[SevenNet-0 (machine-learned potential)] Cs2LiFeF6 [P-3m1]: elastic stiffness coefficient c44 = 2.41 GPa
[PET-MAD-S 1.6 (machine-learned potential)] YScN2 [P3m1]: elastic stiffness coefficient c44 = 137.2 GPa
[rev-vdW-DF2] B2 NiAl: elastic stiffness coefficient c44 = 118.9 GPa, Poisson's ratio from the Hill-averaged bulk and shear moduli = 0.306, vL (polycrystal) = 6.617 km s⁻¹, polycrystalline transverse sound velocity = 3.500 km s⁻¹, Debye temperature from elastic constants = 509.9 K; vs expt.: C44 116.8 GPa (single crystal), Poisson's ratio 0.318 (ultrasonic pulse-echo)
[MACE-MPA-0 (machine-learned potential)] Pt2AgIn [P4/mmm]: elastic stiffness coefficient c44 = 59.78 GPa, Poisson's ratio from the Hill-averaged bulk and shear moduli = 0.348, vL (polycrystal) = 3.784 km s⁻¹, polycrystalline transverse sound velocity = 1.826 km s⁻¹, Debye temperature from elastic constants = 237.1 K
[PBEsol] Ga5BAs6 [P3m1]: elastic stiffness coefficient c44 = 40.20 GPa, Poisson's ratio from the Hill-averaged bulk and shear moduli = 0.260, empirical-model Hv = 6.598 GPa, vL (polycrystal) = 5.081 km s⁻¹, polycrystalline transverse sound velocity = 2.896 km s⁻¹, Debye temperature from elastic constants = 344.7 K
[PET-OMat-S (machine-learned potential)] ordered Ta0.5Nb0.5Co3 [P4/mmm]: elastic stiffness coefficient c44 = 156.4 GPa, Poisson's ratio from the Hill-averaged bulk and shear moduli = 0.272, vL (polycrystal) = 5.809 km s⁻¹, polycrystalline transverse sound velocity = 3.250 km s⁻¹, Debye temperature from elastic constants = 469.7 K
[MACE-MPA-0 (machine-learned potential)] Ba2NbSnO6 [P4/mmm]: elastic stiffness coefficient c44 = 65.00 GPa, Poisson's ratio from the Hill-averaged bulk and shear moduli = 0.095, vL (polycrystal) = 4.882 km s⁻¹, polycrystalline transverse sound velocity = 3.265 km s⁻¹, Debye temperature from elastic constants = 431.9 K
[SevenNet-l3i5 (machine-learned potential)] Ru2CoNiSi8 [R3m]: elastic stiffness coefficient c44 = 50.58 GPa, Poisson's ratio from the Hill-averaged bulk and shear moduli = 0.428, vL (polycrystal) = 5.977 km s⁻¹, polycrystalline transverse sound velocity = 2.118 km s⁻¹, Debye temperature from elastic constants = 297.8 K
[SevenNet-l3i5 (machine-learned potential)] Fe3AlO6 [R3]: elastic stiffness coefficient c44 = 85.22 GPa, Poisson's ratio from the Hill-averaged bulk and shear moduli = 0.210, vL (polycrystal) = 7.101 km s⁻¹, polycrystalline transverse sound velocity = 4.303 km s⁻¹, Debye temperature from elastic constants = 655.7 K
[MACE-MPA-0 (machine-learned potential)] NaPdGa6 [P4/mmm]: elastic stiffness coefficient c44 = 17.19 GPa, Poisson's ratio from the Hill-averaged bulk and shear moduli = 0.355, vL (polycrystal) = 3.525 km s⁻¹, polycrystalline transverse sound velocity = 1.671 km s⁻¹, Debye temperature from elastic constants = 206.5 K
[GFN1-xTB (tight binding)] RuO2 [P4_2/mnm]: elastic stiffness coefficient c44 = 72.99 GPa, Poisson's ratio from the Hill-averaged bulk and shear moduli = 0.322
[PBEsol] W: elastic stiffness coefficient c44 = 152.7 GPa, Poisson's ratio from the Hill-averaged bulk and shear moduli = 0.290, vL (polycrystal) = 5.247 km s⁻¹, polycrystalline transverse sound velocity = 2.855 km s⁻¹, Debye temperature from elastic constants = 378.7 K; vs expt.: C44 151.4 GPa (bcc, single crystal, 298 K), Poisson's ratio 0.29 (bcc), longitudinal speed of sound 5320 m/s, or 5.32 km/s (bcc), transverse speed of sound 2870 m/s, or 2.87 km/s (bcc), Debye temperature 388 K (calorimetric)